DFT results

crystal; symmetry; system; theory; remark; result; experiment
tetragonal CuTi; P4/nmm, #129; gap: HSE06, wavelength: 248, period: 100, width: 30, height: 150; Meep, on PBEsol; -; "wire-grid PER at 248 nm 20.8 dB; WGP transmittance at 248 nm 48 %"; -
rhombohedral B2CaHfO6; R-3, #148; -; PBE0; -; cell volume per atom 11.3 A^3/atom; -
monoclinic AuSe2; P21/c, #14; -; HSE06; -; computed bandgap 0.46 eV; -
tetragonal CuGaO3SSr2; P4/nmm, #129; -; r2SCAN; -; highest principal lattice thermal conductivity (LTC) at 300 K from an r2SCAN phonon BTE calculation 3.52 W/m·K; -
hexagonal BeGeLu; P-6m2, #187; -; linear response in r2SCAN; -; EPC constant λ calculated with r2SCAN 0.34; -
Cs2CeO3; Cmc21; -; r2SCAN; -; heat of formation -2.52 eV per atom; -
orthorhombic Au3In3Sr(120) surface; Pmmn, #59; -; r2SCAN; -; surface energy γ 0.72 J m⁻²; -
trigonal O15Sr5Ta4; P-3m1, #164; -; r2SCANh; -; computed bandgap 4.39 eV; band gap = 4.75 eV (powder)
tetragonal SbScY; P4/nmm, #129; -; r2SCAN+rVV10; the magnetic order is undecided; "maximum local moment m_max 0.29 Bohr magnetons; magnetic polarization J 0.05 T; absolute DOS spin polarization at EF 24 %; E(lowest non-FM order) − E(FM) 1 meV per magnetic atom"; -
Li7TaO6; R3; -; r2SCAN; -; cell volume per atom 9.1 A^3/atom; -
cubic ordered ZnTe0.875S0.125; F-43m, #216; -; HSE06; -; computed SOC-corrected band gap 1.39 eV; -
Mn3Co3Ga2; Pmmm; -; r2SCAN, with independent particles; -; "extinction coefficient k of the film at 365 nm 2.71; film refractive index at 365 nm 2.14"; -